Calculated properties

[DFT (r2SCAN)] BaAlBO4 (P21/c): density = 4.47 g/cm3, cohesive energy (E_coh) = 6.38 eV per atom
[r²SCANh] thallium barium copper oxide TlBa4Cu3O8 (I4/mmm, #139): volume per atom = 16.6 A^3/atom
[PBE linear response, Monte Carlo] ZrFe4Zn4Al4 (I4/mmm), transition: Curie: Curie temperature from linear-response exchange parameters = 369 K
[DFT (PBE)] lanthanum zinc silicide LaZnSi (I41md, #109): net magnetic moment μ = 0.00 μB per atom
[hybrid DFT (HSE06)] Ra2MnIF5 (Immm): calculated band gap = 5.31 eV
[r²SCAN+rVV10] sodium nickel chloride Na2NiCl6 (Fm-3m, #225): volume per atom = 21.8 A^3/atom
[rev-vdW-DF2] Cu3OCl4 (P2/c, #13): largest atom-resolved magnetic moment = 0.42 μB, saturation magnetisation μ_0M_s = 0.00 T, min(E_non-FM) − E_FM = -37 meV per magnetic atom
[hybrid DFT (HSE06)] rubidium gold iodide RbAuI3 (C2/m, #12): calculated band gap = 0.87 eV; vs measured: band gap 1.11 eV (distorted double perovskite, monoclinic, powder absorption spectroscopy)
[HSEsol] potassium magnesium antimonide KMgSb (P4/nmm, #129): calculated E_g (direct) = 1.89 eV, density = 3.29 g/cm3, decomposition energy ΔE_d (compound minus competing phases) = -123 meV per atom
[r²SCAN+rVV10] Ca2Bi2TeCl5 (R-3m, #166): density = 4.48 g/cm3, decomposition energy ΔE_d (compound minus competing phases) = 31 meV per atom, cohesive energy (E_coh) = 3.73 eV per atom
[DFT (PBE)] GdRhS2 (P4/mmm): density = 6.94 g/cm3, decomposition energy ΔE_d (compound minus competing phases) = 270 meV per atom, cohesive energy (E_coh) = 5.04 eV per atom, total density of states (TDOS) at E_F = 0.68 per eV per atom
[PBEsol+DMFT at 600 K with a fixed double counting] Sr-Co-Ga compound SrCo5Ga6 (P6/mmm, #191), double counting: fixed, kelvin: 600: magnetic-ion character at the poorer band edge in DMFT, set to 0 if gapless or if a wide band determines the gap = 0.0 %
[r²SCAN+U+rVV10] cobalt vanadium chloride CoVCl6 (R-3, #148): density = 3.24 g/cm3, decomposition energy ΔE_d (compound minus competing phases) = 69 meV per atom
[DFT (r2SCAN)] Pb2ZnOsO6 (C2/m): largest atom-resolved magnetic moment = 0.95 μB, saturation magnetisation μ_0M_s = 0.19 T, magnitude of the spin polarization at the Fermi level = 100 %, min(E_non-FM) − E_FM = 27 meV per magnetic atom
[r²SCAN+U] chromium vanadium oxide CrVO4 (Pna21, #33): formation energy per atom = -2.32 eV per atom
[DFT (r2SCAN)] Rh-Tl-Pb compound Rh3Tl4Pb2 (I4/mcm, #140): modulus of rigidity = 31 GPa, E = 83 GPa